According to DFT-PBEsol, hcp lithium metal (+1.5% uniaxial strain parallel to [0001]) has a density of states within about 0.2 eV of the Fermi level of 0.491 states/eV per atom, a mean Fermi velocity of 7.733 10⁵ m/s, a Drude plasma energy (mean over directions) of 6.516 eV, a Drude plasma energy (in the basal plane) of 6.560 eV, a Drude plasma energy (along c) of 6.427 eV and a resistivity times mean free path, ρλ (mean over directions) of 9.621 10⁻¹⁶ Ω m². Measurements on unstrained Li (Im-3m) find a plasma energy of 6.4 eV (by fitting optical data).
At the DFT-r2SCAN level, α-zirconium (+2.4% [11-20] uniaxial strain, lateral dimensions fixed) shows a density of states within about 0.2 eV of the Fermi level of 0.863 states/eV per atom, a Drude plasma energy (mean over directions) of 4.002 eV, a resistivity times mean free path, ρλ (mean over directions) of 14.63 10⁻¹⁶ Ω m², an energy relative to the unstrained cell of 5.883 meV/atom and a uniaxial stress, positive in tension of 3.325 GPa.
At the DFT-r2SCAN level, WMo2 (space group P-3m1) shows a density of states within about 0.2 eV of the Fermi level of 0.501 states/eV per atom, a mean Fermi velocity of 7.976 10⁵ m/s, a Drude plasma energy (mean over directions) of 7.895 eV, a Drude plasma energy (in the basal plane) of 7.805 eV, a Drude plasma energy (along c) of 8.071 eV and a resistivity times mean free path, ρλ (mean over directions) of 7.366 10⁻¹⁶ Ω m².
At the DFT (LDA) level, Cu3Au-type Au3Pd (remark: doubtful) shows a density of states within about 0.2 eV of the Fermi level of 0.336 states/eV per atom.